Calculated properties

SrYNiGe₃ (strontium yttrium nickel germanide) (Cmmm) by DFT-r2SCAN => volume 21 Å³ per atom
BaBe2As2 (I4/mcm) by DFT-r2SCAN => formation energy -0.7 eV per atom
BaIr3As2 (P6/mmm) by DFT-r2SCAN => volume 19 Å³ per atom
SCl4 (I-43m) by DFT-r2SCAN => density 2.07 g/cm³, energy above competing phases -102 meV/atom, cohesive energy 1.89 eV/atom
RbMnI3 (P63/mmc) by r²SCAN+U => largest atomic moment 4.61 μB, magnetisation 0.00 T, lead of parallel spins over the best other order -20 meV per magnetic atom
K₂CaBeF₆ (potassium calcium beryllium fluoride) (Fm3̄m) by r²SCAN+rVV10 => magnetic moment 0.0 μB per atom
CsMnP (cesium manganese phosphide) (P4/nmm) by DFT-r2SCAN => density 4.39 g/cm³, cohesive energy 3.10 eV/atom
α-anhydrous beryllium sulfate by DFT-HSE06 => theoretical band gap 9.1 eV
rubidium hexafluorophosphate (RbPF₆) (Cmc2₁) by DFT-r2SCAN => formation energy -3.0 eV per atom
Hf-Au-Al compound HfAuAl (F4̄3m) by DFT-r2SCAN => magnetic moment 0.0 μB per atom
ZrIrP (zirconium iridium phosphide) (P6̄m2), (101̄1) face by DFT-r2SCAN => surface energy 1.3 J/m²
CsZnAlSe₃ (cesium zinc aluminum selenide) (Pm) by DFT-r2SCAN => volume 29 Å³ per atom
HoThSe2 (R-3m) by DFT-r2SCAN => volume 25 Å³ per atom
UIrSi (Cmcm) by DFT-r2SCAN => formation energy -0.8 eV per atom
SrLaV2O6 (Fm-3m) by DFT-r2SCAN => shear modulus 100 GPa, Young's modulus 257 GPa
WBPS2 (P-3m1) by r²SCAN+rVV10 => formation energy -0.6 eV per atom
Cr₂MoO₆ (chromium molybdenum oxide) (P2₁2₁2) by r²SCAN+U => density 5.34 g/cm³
BiFe₃O₃(TeO₃)₃ (R3c) by r²SCAN+U => shear modulus 24.6 GPa, Young's modulus 60 GPa
GdU₂O₅F (P3̄m1) by DFT-r2SCAN => volume 14 Å³ per atom
LaMnSi (lanthanum manganese silicide) (P4/nmm) by DFT-r2SCAN => largest atomic moment 3.64 μB, lead of parallel spins over the best other order -146.2 meV per magnetic atom; vs experiment: ordered moment = 3.27 μB (powder, for Mn, 1.4 K, neutron diffraction)
ZnMn₃Fe₂O₈ (zinc manganese iron oxide) (Imm2) by r²SCAN+U => magnetic moment 0.4 μB per atom
BaLuRu4Ge4 (P4/mmm) by DFT-r2SCAN => formation energy -0.6 eV per atom
Rb₂Sn₂O₃ (rubidium tin oxide) (I2₁3) by G₀W₀@r²SCAN, before the exciton => theoretical band gap by G0W0, before the exciton 2.81 eV
SiBrCl₂ (C2/m) by r²SCAN+D4 => magnetic moment 0.0 μB per atom
BiSn2Se2I3 (P3m1) by r²SCAN+rVV10 => density 5.87 g/cm³, energy above competing phases 28 meV/atom, cohesive energy 2.88 eV/atom
NiFeO₂F (P1̄) by DFT-HSE06 => theoretical least direct gap 3.08 eV
CuZnFe₄O₈ (copper zinc iron oxide) (Cm) by r²SCAN+U => theoretical band gap 0.8 eV
alpha-YSF (P4/nmm) by DFT-r2SCAN => volume 16 Å³ per atom; vs experiment: YSF (P63/mmc): volume = 19.75 Å³/atom (diffraction)
LiCrVF₆ (lithium chromium vanadium fluoride) (P312) by r²SCAN+U => magnetic moment 0.0 μB per atom
Sr2CoFeO6 (I4/mmm) by r²SCAN+U => formation energy -2.1 eV per atom
Cs₆PtTe₂ (cesium platinum telluride) (Immm) by DFT-PBE => density 4.12 g/cm³, energy above competing phases 9 meV/atom, cohesive energy 2.33 eV/atom
Zr2TiVO8 (I-42m) by DFT-r2SCAN => theoretical band gap 0.1 eV